DFT results

HSE06 run on MnSb2F12, ultrathin sheet finished: theoretical largest E_g near the Fermi energy = 4.655 eV, theoretical energy gap between occupied and unoccupied states = 4.655 eV, largest on-site spin moment = 4.651 μ_B
PBE run on double perovskite Ba2MgWO6, niobium dopant on a tungsten site, on 1 of 4 sublattice sites finished: theoretical largest E_g near the Fermi energy = 2.876 eV, theoretical energy gap between occupied and unoccupied states = 0.000 eV
PBE0 run on trigonal MgZn7O8 [P3m1] finished: theoretical largest E_g near the Fermi energy = 3.414 eV, theoretical energy gap between occupied and unoccupied states = 3.414 eV
LDA run on tetragonal RbKCl2 [P4/mmm] finished: theoretical largest E_g near the Fermi energy = 4.326 eV, theoretical energy gap between occupied and unoccupied states = 4.326 eV
HSE06 run on rhombohedral Y3ScO6 [R3] finished: theoretical largest E_g near the Fermi energy = 6.184 eV, theoretical energy gap between occupied and unoccupied states = 6.184 eV
BLYP run on pyrite-type ZnSe2, antimony dopant on a selenium site, on 1 of 16 sublattice sites finished: theoretical largest E_g near the Fermi energy = 0.448 eV, theoretical energy gap between occupied and unoccupied states = 0.000 eV
B3LYP run on cubic CoSbS [P2_13] finished: theoretical largest E_g near the Fermi energy = 2.009 eV, theoretical energy gap between occupied and unoccupied states = 2.009 eV; vs experiment: CoSbS (pararammelsbergite type, Pbca): band gap 0.5 eV (thermal gap, from data above 600 K, resistivity vs temperature)
HSE06 run on WMoS3Te [Imm2], neutral S-on-Te antisite, 24-atom cell finished: theoretical largest E_g near the Fermi energy = 0.989 eV, theoretical energy gap between occupied and unoccupied states = 0.989 eV
HSE06@PBE run on trigonal InAlN2 [P3m1], neutral aluminum-on-indium antisite defect, 36-atom simulation cell finished: theoretical largest E_g near the Fermi energy = 2.229 eV, theoretical energy gap between occupied and unoccupied states = 2.229 eV; vs experiment: Al0.5In0.5N (alloy, wurtzite, P63mc): optical gap 2.56 eV (film, sputtered on sapphire, degenerate n-type 10^20-10^21 cm-3, Burstein-Moss shifted)
LDA run on Ga2AlN3 [P3m1] finished: theoretical largest E_g near the Fermi energy = 2.646 eV, theoretical energy gap between occupied and unoccupied states = 2.646 eV; vs experiment: Ga2AlN3 (alloy, P63mc): band gap 4.09 eV (film, photoluminescence peak)
HSE06@PBE run on demicheleite-(Br) (BiSBr), neutral sulfur-on-bromine antisite defect, 24-atom simulation cell finished: theoretical largest E_g near the Fermi energy = 1.356 eV, theoretical energy gap between occupied and unoccupied states = 1.104 eV, total magnetic moment per cell = 1 μ_B, largest on-site spin moment = 0.376 μ_B; vs experiment: undoped BiSBr (Pnma): optical gap 1.96 eV (optical absorption)
HSEsol run on trigonal HgMgS2 [P3m1], neutral mercury-on-magnesium antisite defect, 36-atom simulation cell finished: theoretical largest E_g near the Fermi energy = 1.579 eV, theoretical energy gap between occupied and unoccupied states = 1.579 eV